Calculated properties

[TM] trirutile-type MgBi₂O₆, uniaxially strained by -1.5% along [110]: energy difference ΔE with respect to the unstrained lattice = 2.519 meV atom⁻¹, uniaxial stress σ (positive in tension) = -3.755 GPa
[PBEsol] KCu₄Bi₃ [P4/mmm, #123]: ΔEf = 0.08 eV per atom
[HSE06] platinum diselenide (PtSe₂) [P2₁/c, #14]: calculated VBM–CBM gap = 1.90 eV; vs measured: PtSe2 (1T, P-3m1): band gap 0.62 eV (film, bilayer, scanning tunneling spectroscopy)
[r2SCAN] cubic Laves phase TiCr₂, uniaxially strained by +2.4% along [111]: length of lattice vector a = 6.829 Å, density = 6.338 g/cc, average nearest-neighbor distance ⟨dNN⟩ = 2.536 Å, shortest Cr–neighbor distance in the first coordination shell = 2.389 Å, longest center-to-vertex distance in the Cr coordination polyhedron = 2.440 Å, average strain perpendicular to the loading direction = -0.745 %; vs measured: unstrained TiCr2 (C15, Fd-3m): a = 6.91 Å
[PET-OMat-S (machine-learned potential)] Ag₃Cu₃Pt [Cmcm, #63], +1% isotropic strain within the (100) plane: energy difference ΔE with respect to the unstrained lattice = 1.111 meV atom⁻¹, mean in-plane stress σ∥ (positive = tensile) = 1.184 GPa
[BLYP] Ca₆Mg₂CN [P4/mmm, #123]: near-Fermi-level density of states (DOS, window half-width ≈ 0.2 eV) = 0.918 states/eV per atom
[HSE06] CuMoSe₄ [P1, #1], P1 atomic arrangement with 67% mixed pairs (remark: doubtful: a label or description may not fit the structure that was computed): near-Fermi-level density of states (DOS, window half-width ≈ 0.4 eV) = 0.403 states/eV per atom
[WC] Ba₄BiTe₂Br [I4/mmm, #139]: ΔEf = -1.65 eV per atom
[r2SCAN] La4ZnCdAs8 [I-42m], +1.5% uniaxial strain along [100], other dimensions held: near-Fermi-level density of states (DOS, window half-width ≈ 0.4 eV) = 0.245 states/eV per atom, energy difference ΔE with respect to the unstrained lattice = 2.406 meV atom⁻¹, uniaxial stress σ (positive in tension) = 2.101 GPa
[PBEsol] Bi₂SbS₄ [Imma, #74]: near-Fermi-level density of states (DOS, window half-width ≈ 0.4 eV) = 0.330 states/eV per atom, G_Hill = 14.82 GPa, polycrystalline Young's modulus (Hill) = 40.61 GPa, isotropic Poisson ratio (VRH) = 0.370, longitudinal sound velocity vl (polycrystalline) = 3.423 km s⁻¹, polycrystalline shear wave velocity = 1.554 km s⁻¹
[HSE06+D3] lanthanum bromide (LaBr₃) [R-3, #148], fixed YBr₃ cell: calculated minimum vertical band gap = 5.035 eV, G_Hill = 3.04 GPa, polycrystalline Young's modulus (Hill) = 8.53 GPa, elastic stiffness c11 = 25.23 GPa, elastic stiffness c12 = 19.73 GPa, elastic stiffness c13 = 7.12 GPa; vs measured: unstrained LaBr3 (P63/m): band gap 5.9 eV
[PBEsol] Y₂Pt₄ZnAl₃ [P-4m2, #115]: reflectivity at 589 nm = 59.05 %, 589 nm refractive index = 1.728, extinction coefficient k at 589 nm = 3.072, 193 nm refractive index = 1.311, extinction coefficient k at 193 nm = 1.768
[SevenNet-0 (machine-learned potential)] Cd4SeS3 [Cmmm]: average volume per atom = 21.6 Å³ per atom
[MACE-MPA-0+D3(BJ) (machine-learned potential)] SnBi2ZrO6 [R3]: ΔEf = -1.98 eV per atom
[r²SCAN+D3(BJ)] Bi2Te3-type indium(III) telluride, uniaxially strained by +0.75% along [11-20]: near-Fermi-level density of states (DOS, window half-width ≈ 0.2 eV) = 0.223 states/eV per atom, energy difference ΔE with respect to the unstrained lattice = 0.317 meV atom⁻¹, uniaxial stress σ (positive in tension) = 0.446 GPa
[r2SCAN] CaMoO4 [P4/nbm]: median photon energy hν for optical transitions = 7.691 eV
[r2SCAN] Rb₂Cd₂AsBi [P4mm, #99]: length of lattice vector a = 4.812 Å, c = 8.529 Å, density = 5.715 g/cc, average nearest-neighbor distance ⟨dNN⟩ = 3.148 Å
[PBEsol] Ba₂Ca₂ZnCd [Amm2, #38]: ΔEf = -0.15 eV per atom
[PET-MAD-S 1.6+D3(BJ) (machine-learned potential)] InTeF [P-1, #2]: G_Hill = 10.60 GPa, polycrystalline Young's modulus (Hill) = 26.82 GPa, isotropic Poisson ratio (VRH) = 0.265
[HSE06] Zr₂Pd₂InAs [I-42d, #122]: calculated VBM–CBM gap = 0.69 eV
[r²SCAN+rVV10] Ag₂CoSnS₄ [I-4, #82], (001)-plane biaxial strain: +1%, cell clamped out of plane: maximum local spin moment = 2.371 μB
[r2SCAN] In4NAs3 [P3m1], +2% uniaxial strain along [0001]: average volume per atom = 25.3 Å³ per atom
[HSE06] Cu₄CdSnS₆ [P2/m, #10]: calculated VBM–CBM gap = 0.00 eV
[HSE06] Pb₃S₂Te [C2/m, #12], C2/m ordering: energy relative to the ordered C2/c structure = -8.553 meV atom⁻¹
[BLYP] As₂Ir₂O₇ [Fd-3m, #227]: near-Fermi-level density of states (DOS, window half-width ≈ 0.4 eV) = 0.335 states/eV per atom
[PBEsol] Cu8Al [I4/mmm]: near-Fermi-level density of states (DOS, window half-width ≈ 0.2 eV) = 0.328 states/eV per atom, G_Hill = 56.40 GPa, polycrystalline Young's modulus (Hill) = 151.5 GPa, elastic stiffness c11 = 264.7 GPa, elastic stiffness c12 = 78.89 GPa, elastic stiffness c13 = 141.0 GPa
[WC] Li₂MnCl₄ [I-42m, #121], +1.6% isotropic strain within the (001) plane: calculated VBM–CBM gap = 2.81 eV
[PET-OMAD-S (machine-learned potential)] ZnIrBr₆ [P3, #143]: ΘD (elastic) = 129.7 K
[r²SCAN+D3(BJ)] TiRe₃S₄Se₄ [P3m1, #156]: ΔEf = -0.54 eV per atom
[r2SCAN] Fe₂Ga₃ [P-3m1, #164]: elastic stiffness c13 = 33.27 GPa, elastic stiffness c33 = 283.5 GPa, elastic stiffness c44 = 53.61 GPa, maximum local spin moment = 2.462 μB, orbital moment of the most magnetic element = 0.057 μB, isotropic Poisson ratio (VRH) = 0.254
[HSE06] HfAuMn [I4mm, #107], fixed HfPdMn cell: net spin moment = 0.00 μ_B/atom
[HSE06] Pb₃HgSnS₅ [R3m, #160]: average volume per atom = 24.9 Å³ per atom